DFT-PBEsol gives IrCuIn2 (P4/mmm) (remark: without LO-TO splitting) a highest optical phonon frequency at Γ of 200 cm-1.
rigid-ion Morse (force field) predicts that tetragonal ordered Mg0.5Zn0.5O (P4/mmm) (under biaxial strain of +1.2% in the (001) plane) has a strain energy per atom of 2.634 meV per atom and a ⟨σ∥⟩ (tension positive) of 3.665 GPa.
DFT-PBEsol predicts that B2 CaPd has an average volume per atom of 21 Å³ per atom.
DFT-PBEsol gives tetragonal ZnF2 (under biaxial strain of +3% in the (001) plane) a computed min. direct gap of 3.474 eV. Experiment gives unstrained ZnF2 (P42/mnm) a band gap of 7.0 eV.
SevenNet-0 (machine-learned potential) gives W3Nb2 (I4/mmm) (remark: without LO-TO splitting) a highest optical phonon frequency at Γ of 168 cm-1.
DFT-PBEsol gives tetragonal ordered Ge0.25Si0.75 (P-4m2) a shear modulus (VRH average) of 59.21 GPa, a polycrystalline Young's modulus (Hill) of 145.0 GPa, a C11 of 174.3 GPa, a C12 of 31.15 GPa and a C13 of 57.65 GPa.
SevenNet-0+D3(BJ) (machine-learned potential) gives c-BN (under biaxial strain of -3% in the (001) plane) (remark: without LO-TO splitting) a highest optical phonon frequency at Γ of 845 cm-1. As measured, unstrained BN (zinc blende, F-43m) has a highest zone-centre phonon of 1055 cm⁻¹ (UV Raman).
DFT (r2SCAN) predicts that MgAlSi (P4/nmm) has a ρ0 × λ (∥ c) of 18.92 10⁻¹⁶ Ω m².
GW (G₀W₀@PBE) predicts that cubic Rb2GeF6 (Fm-3m) has a computed min. direct gap of 10.67 eV.
DFT-PBEsol predicts that B1 LaTe (-4.5% equibiaxial strain in (111), other strain components zero) has a D(E) averaged from about 0.2 eV below to about 0.2 eV above EF of 0.592 states/eV per atom, an average Fermi velocity of 7.127 10⁵ m/s, a Drude plasma energy ħω_p averaged over directions of 5.353 eV, a Drude plasma frequency for light polarized in the basal plane of 5.340 eV, a Drude plasma frequency for light polarized along c of 5.377 eV and an orientation-averaged ρλ product of 13.38 10⁻¹⁶ Ω m².
DFT (r2SCAN) gives rock-salt LaS (Fm-3m) (-2.4% biaxial strain in the (001) plane) a room-temperature resistivity of 16 micro-ohm cm. Experiment gives unstrained LaS (NaCl type, Fm-3m) a resistivity of 30 μΩ cm.
DFT (r2SCAN) gives tetragonal CdSnS2 (P-4m2) a hole effective mass (harmonic mean over directions) of 0.771 m0.
DFT-PBEsol gives cubic HfNiGe (F-43m) a bulk modulus K of 159 GPa.
PET-MAD-S 1.6 (machine-learned potential) predicts that hexagonal LaIn2 (P6_3/mmc) (remark: doubtful: it relaxed to a cell whose proportions differ from the given one's by over 8%) has a formation enthalpy of -0.7 eV/atom.
DFT-PBEsol predicts that rhombohedral AgBiSe2 has a crystal density of 8.299 g/cm3, a nearest-neighbor distance averaged over all atoms of 2.842 Å, a lattice parameter a of 4.132 Å, a length of lattice vector c of 19.28 Å and a mean distance d_avg of the 6 nearest atoms from the Se site of 2.878 Å. In experiments on it, a = 4.165, c = 19.793 Å (diffraction). In experiments on AgBiSe2 (P-3m1), the density is 7.95 g/cm³ (300 K, X-ray density).
DFT (r2SCAN) predicts that ε-HfH2 has a D(E) averaged from about 0.2 eV below to about 0.2 eV above EF of 0.153 states/eV per atom, a Drude plasma energy ħω_p averaged over directions of 4.152 eV, a Drude plasma frequency for light polarized in the basal plane of 4.132 eV, a Drude plasma frequency for light polarized along c of 4.191 eV, an orientation-averaged ρλ product of 19.09 10⁻¹⁶ Ω m² and a bulk resistivity × MFP, basal plane of 19.46 10⁻¹⁶ Ω m².